Formula & Space group & Case & expt. & Method & Result \\
\hline
Zr4VC2N3 & Imm2, No. 44 & - & - & DFT-LDA & D(E) averaged from about 0.4 eV below to about 0.4 eV above EF 0.406 states/eV per atom \\
Fr2LiInCl6 & Fm-3m & - & - & DD-r2SCANH & calculated widest DOS gap near the Fermi level EF 6.014 eV; calculated ε(lowest unoccupied) − ε(highest occupied) 6.014 eV \\
cotunnite hafnia & Pnma, No. 62 & (010) facet, 8.2 Å film & bulk HfO2 (monoclinic, P21/c): smallest direct gap 5.61 eV (powder, 300 K, diffuse reflectance) & HSE06 hybrid DFT & calculated direct band gap 5.653 eV \\
AgMnSe2 & P-3m1, No. 164 & (10-10) facet, 6.5 Å film & - & PBEsol+DMFT & long-time d-shell moment in the paramagnet (maximum over sites) 4.042 μB; maximum instantaneous local moment of a d shell 4.142 μB \\